First-principles data

* cubic Co3O4: hybrid DFT (HSE06) volume 9.3 Å³ per atom [measured: volume 9.37 Å³/atom (diffraction)]
* rock-salt TiC (Fm-3m, no. 225): PBE+D3 volume 9.9 Å³ per atom [measured: volume 10.13 Å³/atom (diffraction)]
* LiF (Fm-3m): rev-vdW-DF2 bulk modulus 70 GPa [measured: bulk modulus 66.5 GPa (powder, equation-of-state fit, energy-dispersive X-ray diffraction)]
* Th3P4-type La3Te4: r2SCAN+rVV10 longitudinal speed of sound 3.65 km/s, transverse speed of sound 1.92 km/s, Debye temperature 201 K [measured: Debye temperature 205 K (calorimetric, low-temperature heat capacity)]
* ε-TeI4: DFT (r2SCAN) volume 45.6 Å³ per atom
* Th2S3 (Pnma): optB88-vdW net moment 0.00 μB per atom
* lutetium iron oxide LuFe2O4 (R-3m, no. 166): BEEF-vdW lattice constant a 3.450 Å, lattice constant c 25.537 Å [measured: a = 3.433, c = 25.227 Å (rhombohedral layered LuFe2O4, ceramic, hexagonal setting, X-ray diffraction)]
* HoMnO3 (P63cm): RPBE bulk modulus 135 GPa